compound & symmetry & system & experimental value & functional & remark & result \\
\hline
indium iron oxide InFeO₃ & R3̄, #148 & - & InFeO3 (P63/mmc): volume 11.67 Å³/atom (296 K, diffraction) & GGA-PBE & - & volume 12 Å³ per atom \\
MoWAl2N4 & P3m1 & - & - & GGA-PBEsol & - & lattice constant a 2.977 Å; lattice constant c 23.00 Å; density 7.334 g/cm³; mean distance to the nearest neighbour 1.898 Å \\
niobium nitride NbN & I4₁md, #109 & - & NbN (δ, cubic, Fm-3m): band gap 0 eV (a metal, no gap) & HSE & - & calculated band gap 0.9 eV \\
CdSiN₂ & R3m, #160 & on the lattice of ZnSiN2 & - & GGA-PBE & doubtful: the gap is so narrow that the bands may be crossed or inverted & calculated smallest direct gap 0.121 eV \\
NiIr intermetallic & Pm3̄m, #221 & at 1.5 GPa & - & r²SCAN & - & volume 12 Å³ per atom \\
Ba2WCrO6 & I4/mmm & - & - & PBE+U & - & formation energy -2.7 eV per atom \\
VSSe & - & sheet & - & WC & - & largest spin moment on one atom 0.802 μB \\
Ca2Co5C4 & Fmmm & - & - & GGA-PBE & - & magnetic moment 0.0 μB per atom \\